Calculated properties

Experiment gives InGaO3 (P63/mmc) a volume of 11.42 Å³/atom (diffraction). We ran GGA-PBEsol on hexagonal InGaO₃ in P6₃/mmc and found that its V/N is 11.5 Å³/atom.

When BaSrHfSnO6 in Pmmm is calculated with r²SCAN, the V/N is 14.0 Å³/atom.

We ran GGA-PBEsol on Ge₆Sn₂Se₇Te in Pm and found that its V/N is 23.6 Å³/atom.

When the Fe-Co compound Fe₄Co in R3̄m ((0001) in-plane biaxial strain of -1.2%) is calculated with GGA-PBEsol (remark: doubtful), the V/N is 9.7 Å³/atom.

We ran GGA-PBE on MgCd2S3 in P63mc (at 6 GPa) and found that its V/N is 22.9 Å³/atom.

As measured, MgTe (P63mc) has a volume of 33.00 Å³/atom (diffraction). We ran MACE-MPA-0 (machine-learned potential) on zinc-blende magnesium telluride and found that its V/N is 34.1 Å³/atom.

When the Ta-W-Al compound Ta₂WAl₉ in Fmmm is calculated with MACE-MPA-0 (machine-learned potential), the V/N is 15.0 Å³/atom.

In the lab, Si (Fd-3m) shows a volume of 20.02 Å³/atom (298 K, diffraction). When 4H-elemental silicon is calculated with MEAM (force field), the V/N is 20.1 Å³/atom.

We ran GGA-PBE on the Nb-W-Mo compound NbW₂Mo in C2/m (C2/m-ordered, unlike-pair fraction 67%) and found that its V/N is 16.5 Å³/atom.

When the potassium manganese oxide K₂Mn₆O₁₃ in C2/m is calculated with PBE+U, the V/N is 12.4 Å³/atom.

When PbSiGe2 in P-4m2 is calculated with MACE-MPA-0 (machine-learned potential), the V/N is 26.3 Å³/atom.

As measured, Ni3Te2 (P21/m) has a volume of 17.41 Å³/atom (diffraction). We ran revPBE on the nickel telluride Ni₃Te₂ in P2₁/m and found that its V/N is 17.9 Å³/atom.

We ran GGA-PBEsol on the gallium aluminum nitride GaAl₂N₃ in P3̄m1 and found that its V/N is 8.7 Å³/atom.

When SnTiS₂Se₂ in P3m1 is calculated with rVV10, the V/N is 23.3 Å³/atom.

When AlB5N6 in Cm (at 16 GPa) is calculated with GFN1-xTB (tight binding), the V/N is 6.5 Å³/atom.

When In2Ga2Se3Te in P3m1 (+1% biaxial strain in the (0001) plane) is calculated with PBE+D3(BJ), the V/N is 28.6 Å³/atom.